Ba3SnTi2O9 (space group P-3m1) / DFT-PBEsol / bulk elastic modulus: 170 GPa
trigonal MgHgTe2 (space group P3m1, trigonal) / WC / bulk elastic modulus: 42 GPa
Ca4AsSe2Cl (space group I4/mmm) / DFT (LDA) / bulk elastic modulus: 51 GPa
rhombohedral CsLaO2 (space group R3m, rhombohedral) / DFT-PBEsol / bulk elastic modulus: 68 GPa
monoclinic Ge2TeSe (space group Pm, monoclinic) / DFT-PBEsol / bulk elastic modulus: 43 GPa; vs experiment: Ge2TeSe (alloy, R3m): bulk modulus = 43 GPa (synchrotron powder XRD in a diamond anvil cell)
rhombohedral SrMgAg2 (space group R-3m, rhombohedral) / DFT-PBEsol / bulk elastic modulus: 38 GPa
trigonal Ba2CaSe3 (space group P-3m1, trigonal) / DFT-r2SCAN / bulk elastic modulus: 42 GPa
monoclinic FrRb2I2Br (space group Cm, monoclinic) / PET-MAD-S 1.6 (machine-learned potential) / bulk elastic modulus: 9 GPa